Calculated properties

GGA-PBEsol gives rhombohedral ordered Cs0.25Rb0.75Au [R-3m, No. 166] a mean atomic volume of 33.5 Å³/atom. GGA-PBEsol gives monoclinic As1 Cs2 Tl1 [P21/m, No. 11] a mean atomic volume of 39.6 Å³/atom. r²SCAN gives BaSrCaAg3O6 [Cm] a mean atomic volume of 15.1 Å³/atom. PET-MAD-S 1.6+D3(BJ) (machine-learned potential) gives monoclinic Hf1 S8 Ti1 Zr2 [P2, No. 3] a mean atomic volume of 21.7 Å³/atom. r²SCAN predicts that tetragonal Ba1 Gd2 O5 Pd1 [P4/mbm, No. 127] has a mean atomic volume of 14.3 Å³/atom. Experimentally, it has a volume of 14.25 Å³/atom (diffraction). r²SCAN gives trigonal Li2 N2 U1 [P-3m1, No. 164] a mean atomic volume of 11.6 Å³/atom. PET-MAD-S 1.6 (machine-learned potential) gives NbW2 [P-3m1] a mean atomic volume of 16.6 Å³/atom. r2SCAN+D3(BJ) gives WRh8 [I4/mmm] a mean atomic volume of 13.7 Å³/atom. r²SCAN predicts that tetragonal Ga2 Rh2 Sr1 [P4/nmm, No. 129] has a mean atomic volume of 19.0 Å³/atom. MACE-MPA-0 (machine-learned potential) predicts that monoclinic O6 Se2 Ti1 [P21/c, No. 14] has a mean atomic volume of 15.2 Å³/atom. Measurements on it find a volume of 13.75 Å³/atom (diffraction). r²SCAN predicts that triclinic As1 La1 P5 Y5 [P1, No. 1] has a mean atomic volume of 24.0 Å³/atom. SevenNet-0 (machine-learned potential) gives tetragonal Cr1 N2 W2 Zr1 [P4mm, No. 99] a mean atomic volume of 12.0 Å³/atom.